Calculated properties

AgCrTiS4 (space group P2/m) | GGA-PBEsol | density 4.432 g/cm³ | mean distance to the nearest neighbour 2.412 Å | lattice constant a 5.803 Å | lattice constant b 3.413 Å | lattice constant c 6.361 Å | β of the conventional cell 92.30 °
Pb2Mn2Te5 (space group P-3m1) | rVV10 | density 7.147 g/cm³ | mean distance to the nearest neighbour 2.975 Å | lattice constant a 4.243 Å | lattice constant c 17.32 Å | mean distance from the Mn site to its 6 nearest neighbours 2.868 Å
alpha-PtTi | GGA-PBE | density 12.88 g/cm³ | mean distance to the nearest neighbour 2.755 Å | lattice constant a 4.629 Å | lattice constant b 2.773 Å | lattice constant c 4.879 Å | shortest distance from Pt to another atom 2.755 Å [experiment: a = 4.592, b = 2.761, c = 4.838 Å (powder, on the paper's own axes)]
rhombohedral MoNbP3Ta (space group R3, rhombohedral) | GGA-PBE | density 8.271 g/cm³ | mean distance to the nearest neighbour 2.509 Å | lattice constant a 5.720 Å | lattice constant c 9.836 Å | mean distance from the Nb site to its 6 nearest neighbours 2.519 Å
trigonal MgS (space group P3m1, trigonal) | GGA-PBE | density 2.024 g/cm³ | mean distance to the nearest neighbour 2.466 Å | lattice constant a 4.034 Å | lattice constant c 26.24 Å | mean distance from the Mg site to its 4 nearest neighbours 2.467 Å [experiment: MgS (cubic, Fm-3m): density = 2.68 g/cm³ (theoretical density)]
monoclinic Co3MoRu3Ti (space group Pm, monoclinic) | GGA-PBE | density 10.01 g/cm³ | mean distance to the nearest neighbour 2.577 Å | lattice constant a 5.285 Å | lattice constant b 4.238 Å | lattice constant c 5.303 Å | β of the conventional cell 119.4 °
cristobalite-type BAsO4 (space group I-4) | GGA-PBEsol | density 3.570 g/cm³ | mean distance to the nearest neighbour 1.513 Å | lattice constant a 4.523 Å | lattice constant c 6.809 Å | mean distance from the As site to its 4 nearest neighbours 1.711 Å [experiment: density = 3.64 g/cm³ (tetragonal, 298 K), a = 4.467, c = 6.79 Å (tetragonal)]
monoclinic CuGe4Se2Te3 (space group Cm, monoclinic) | GGA-PBEsol | density 6.550 g/cm³ | mean distance to the nearest neighbour 2.729 Å | lattice constant a 7.008 Å | lattice constant b 3.963 Å | lattice constant c 16.60 Å | β of the conventional cell 100.3 °
Lu2O3 (space group R-3c) | GGA-PBEsol | density 9.788 g/cm³ | mean distance to the nearest neighbour 2.178 Å | lattice constant a 5.624 Å | lattice constant c 14.79 Å | mean distance from the Lu site to its 6 nearest neighbours 2.236 Å [experiment: Lu2O3 (Ia-3): density = 9.41 g/cm³]
cubic Ag3CuI4 (space group P-43m, cubic), (110) in-plane biaxial strain of +1.6% | GGA-PBE | density 5.367 g/cm³ | mean distance to the nearest neighbour 2.743 Å | shortest distance from Ag to its first shell of neighbours 2.877 Å | longest distance from Ag to its first shell of neighbours 2.884 Å | strain normal to the (110) plane -1.701 %
orthorhombic AuCoSn8 (space group C222, orthorhombic) | r²SCAN | density 8.443 g/cm³ | mean distance to the nearest neighbour 2.701 Å | lattice constant a 6.451 Å | lattice constant b 11.43 Å | lattice constant c 6.434 Å | mean distance from the Co site to its 8 nearest neighbours 2.683 Å
fluorite-type CoSi2 (space group Fm-3m, cubic) | GGA-PBE | density 4.934 g/cm³ | mean distance to the nearest neighbour 2.326 Å | lattice constant a 5.371 Å | mean distance from the Co site to its 8 nearest neighbours 2.326 Å [experiment: density = 4.95 g/cm³ (cubic), a = 5.376 Å (fluorite type)]
ZrMoPBr (space group Pmm2) | PBE+D3(BJ) | density 6.704 g/cm³ | mean distance to the nearest neighbour 2.568 Å | lattice constant a 3.274 Å | lattice constant b 3.477 Å | lattice constant c 6.485 Å | mean distance from the Br site to its 4 nearest neighbours 2.820 Å
tetragonal GaInN4Y2 (space group I-4m2, tetragonal) | GGA-PBE | density 6.510 g/cm³ | mean distance to the nearest neighbour 2.193 Å | lattice constant a 4.876 Å | lattice constant c 8.975 Å | mean distance from the Ga site to its 6 nearest neighbours 2.318 Å
B2 AuCd (space group Pm-3m, cubic), (001) in-plane biaxial strain of +0.8% | GGA-PBEsol | density 14.04 g/cm³ | mean distance to the nearest neighbour 2.876 Å | shortest distance from Cd to its first shell of neighbours 2.876 Å | longest distance from Cd to its first shell of neighbours 2.876 Å | strain normal to the (001) plane -1.565 % [experiment: unstrained AuCd (trigonal, P31m): density = 14.02 g/cm³ (298 K, X-ray density, X-ray diffraction)]
orthorhombic GePt2 (space group Pnma, orthorhombic) | GGA-PBE | density 16.02 g/cm³ | mean distance to the nearest neighbour 2.481 Å | lattice constant a 6.759 Å | lattice constant b 3.485 Å | lattice constant c 8.145 Å | mean distance from the Pt site to its 13 nearest neighbours 2.941 Å
double perovskite Ba2ScTaO6 (space group Fm-3m), P4/mmm order with 100% unlike pairs | GGA-PBEsol | density 7.189 g/cm³ | mean distance to the nearest neighbour 2.187 Å | lattice constant a 8.199 Å [experiment: Ba2ScTaO6 (Fm-3m): a = 8.226 Å (powder, synchrotron X-ray diffraction)]
NaLiTaO2 (space group Cm) | GGA-PBE | density 6.279 g/cm³ | mean distance to the nearest neighbour 2.128 Å | lattice constant a 5.053 Å | lattice constant b 2.924 Å | lattice constant c 8.695 Å | β of the conventional cell 90.12 °
WMoSe4 (space group P-3m1) | PBE+D3(BJ) | density 8.329 g/cm³ | mean distance to the nearest neighbour 2.530 Å | lattice constant a 3.278 Å | lattice constant c 25.52 Å | mean distance from the Se site to its 3 nearest neighbours 2.530 Å
monoclinic N2NbTa (space group Cm, monoclinic) | GGA-PBE | density 11.46 g/cm³ | mean distance to the nearest neighbour 2.231 Å | lattice constant a 10.24 Å | lattice constant b 5.912 Å | lattice constant c 7.723 Å | β of the conventional cell 131.5 °
hexagonal OSm (space group P63/mmc, hexagonal), at 12 GPa | GGA-PBE | density 8.143 g/cm³ | mean distance to the nearest neighbour 2.311 Å | shortest distance from Sm to another atom 2.311 Å
orthorhombic AgAuPt2 (space group Pmm2, orthorhombic) | GGA-PBEsol | density 18.26 g/cm³ | mean distance to the nearest neighbour 2.769 Å | lattice constant a 2.771 Å | lattice constant b 4.748 Å | lattice constant c 4.802 Å | mean distance from the Pt site to its 12 nearest neighbours 2.818 Å
tetragonal GeLi2PbTe4 (space group I-4, tetragonal) | GGA-PBEsol | density 4.913 g/cm³ | mean distance to the nearest neighbour 2.708 Å | lattice constant a 6.470 Å | lattice constant c 12.98 Å | mean distance from the Te site to its 4 nearest neighbours 2.818 Å
Ru2PtNi (space group P2/m) | GGA-PBE | density 13.90 g/cm³ | mean distance to the nearest neighbour 2.664 Å | lattice constant a 4.600 Å | lattice constant b 2.690 Å | lattice constant c 4.652 Å | β of the conventional cell 108.9 °